Simulation summary

- rock-salt zirconium monocarbide: PBEsol volume per atom 12.7 Å3/atom; vs measured: volume = 12.98 Å³/atom (298 K, diffraction)
- TiAlRu in No. 51, 2/2 superlattice: PBEsol volume per atom 14.8 Å3/atom
- NbWIr6 in P-6m2, 1 + 1 superlattice: MACE-MPA-0 (machine-learned potential) volume per atom 14.9 Å3/atom
- ZrSnS2TeSe in No. 7, 2/2 superlattice: PBEsol volume per atom 25.8 Å3/atom
- Ca2Ni3CuSi2 in P3m1: HSE06 volume per atom 17.1 Å3/atom
- CuRu4 in No. 12: PBEsol volume per atom 13.1 Å3/atom
- Mg2NiAl in P63/mmc: r2SCAN volume per atom 16.6 Å3/atom
- RbAgC2 in No. 131: HSE06 volume per atom 28.4 Å3/atom
- NiAu2Zn in No. 123: PET-OMat-S (machine-learned potential) volume per atom 15.1 Å3/atom
- Hf3Sn in No. 223: PET-OMat-S (machine-learned potential) volume per atom 21.8 Å3/atom
- AgInSeS in No. 7, 2/2 superlattice: PBEsol volume per atom 25.7 Å3/atom
- Pd6SeS in Amm2, 1 + 1 superlattice: r2SCAN volume per atom 16.3 Å3/atom
- ordered Mo0.5W0.5PtPd in No. 25, 1/1 superlattice: r2SCAN volume per atom 15.0 Å3/atom
- BiInAsP in R3m, 4 + 4 superlattice: PBEsol volume per atom 23.4 Å3/atom
- Mg2ZnAs2 in No. 156: WC volume per atom 20.0 Å3/atom
- ordered In0.5Ga0.25Al0.25Sb0.5As0.5 in No. 8, 4/4 superlattice: r2SCAN volume per atom 28.7 Å3/atom
- Ag2AuIn in No. 156: r2SCAN volume per atom 18.8 Å3/atom
- ordered AgCdIn0.5Ga0.5 in No. 6: HSE06 (remark: doubtful: it relaxed to a cell whose proportions differ from the given one's by over 8%) volume per atom 20.4 Å3/atom
- Mg2HgAs2 in No. 156: HSE06 volume per atom 21.7 Å3/atom
- CeSnO4 in No. 166, 1/1 superlattice: rev-vdW-DF2 volume per atom 12.8 Å3/atom
- cubic CaTiO3 in Pm-3m: r2SCAN volume per atom 11.5 Å3/atom; vs measured: CaTiO3 (Pnma): volume = 11.18 Å³/atom (diffraction)
- Hg4SrBiAs in No. 160, 1/1 superlattice: r2SCAN volume per atom 28.0 Å3/atom
- YbPtPb2 in No. 123: SCAN volume per atom 22.5 Å3/atom
- calcium dioxide (CaO2) in No. 139: HSE06 volume per atom 12.3 Å3/atom
- ordered ZnSe0.5S0.5 in No. 156, 4/4 superlattice: PBEsol volume per atom 20.8 Å3/atom
- ordered Hf0.5Zr0.5In3 in No. 129, 2/2 superlattice: PET-OMat-S (machine-learned potential) volume per atom 22.9 Å3/atom
- MgCu2SnSe4 in No. 111: MACE-MPA-0 (machine-learned potential) volume per atom 24.7 Å3/atom
- KBrF in I4/mmm: PBEsol volume per atom 23.4 Å3/atom
- B2AsP in No. 115, 2/2 superlattice: MACE-MPA-0 (machine-learned potential) volume per atom 12.7 Å3/atom
- Zr2SnPt in No. 12, 2/2 superlattice: MACE-MPA-0 (machine-learned potential) volume per atom 21.4 Å3/atom
- ordered Sc2Zr0.5Ti0.5O in No. 187, 1/1 superlattice: r2SCAN volume per atom 16.8 Å3/atom
- ZnSe in Fm-3m: PBEsol volume per atom 18.3 Å3/atom; vs measured: ZnSe (F-43m): volume = 22.55 Å³/atom (diffraction)